Simulation summary

GGA-PBE run on La2YAlO6 (Pm, no. 6) finished: E_form = -3.26 eV atom⁻¹
r²SCAN run on hexagonal diamond Si (P63/mmc) (remark: without LO-TO splitting) finished: top zone-centre optical mode = 514 1/cm [experiment: highest zone-centre phonon 516 cm⁻¹ (4-layer polytype, powder, Raman at room temperature)]
LDA run on PbBe2Ge2 (P4/nmm, no. 129), +3% strain applied along the [100] axis finished: strain energy per atom = 2.481 meV per atom, σ_uniaxial (tensile > 0) = 1.298 GPa
r²SCAN run on Sr3MnGe5O14 (P321, no. 150) finished: magnetic moment per atom = 0.22 μB per atom
r2SCAN+rVV10 run on AlB3N4 (Imm2, no. 44), P = 1 GPa finished: longest N bond length in the first coordination shell = 1.564 Å, ΔV/V_0 = -2.586 %
LDA run on InGa3Se3S (P3m1) finished: V/N = 24.0 Å³/atom
GGA-PBE run on ZrNbN2 (P4/mmm, no. 123), biaxially strained by -3.6% in the (110) plane, cell otherwise fixed finished: ⟨d_NN⟩ = 2.170 Å, minimum first-shell distance around N = 2.170 Å, longest N bond length in the first coordination shell = 2.251 Å
GGA-PBE run on MgH2 (P42/mnm), at 16 GPa finished: V/N = 8.2 Å³/atom
r²SCAN run on Na3LiZn2S4 (Imm2, no. 44), +1.6% strain applied along the [100] axis finished: V/N = 19.9 Å³/atom
PET-OMat-S (machine-learned potential) run on CdZnV2O7 (C2, no. 5), biaxially strained by +2.25% in the (001) plane, cell otherwise fixed finished: strain energy per atom = 7.724 meV per atom, average in-plane stress (tensile positive) = 3.784 GPa
PBE+D3(BJ) run on MoTaS2Se2 (P3m1, no. 156) finished: D_calc = 7.158 g/cm3, ⟨d_NN⟩ = 2.476 Å, a-axis lattice constant = 3.290 Å, lattice parameter c = 12.35 Å, mean distance d_avg of the 6 nearest atoms from the Ta site = 2.516 Å
HSE06@PBE run on Ba2PbHfO6 (P4/mmm) finished: calculated bandgap energy = 1.59 eV
GGA-PBEsol run on SiGe (I-4m2) finished: a-axis lattice constant = 4.919 Å, lattice parameter c = 2.751 Å, D_calc = 5.025 g/cm3, ⟨d_NN⟩ = 2.554 Å
HSE run on Ni3SO6 (R3, no. 146), (0001) in-plane biaxial strain of +0.75% (remark: not the ground state) finished: calculated bandgap energy = 3.01 eV
PET-OMat-S (machine-learned potential) run on Te (C2/m, no. 12) finished: V/N = 33.6 Å³/atom [experiment: Te (P3121): volume 34.00 Å³/atom (diffraction)]
GW (G0W0@PBE) run on KI (Fm-3m, no. 225) finished: calculated bandgap energy = 6.01 eV [experiment: band gap 6.2 eV (rocksalt)]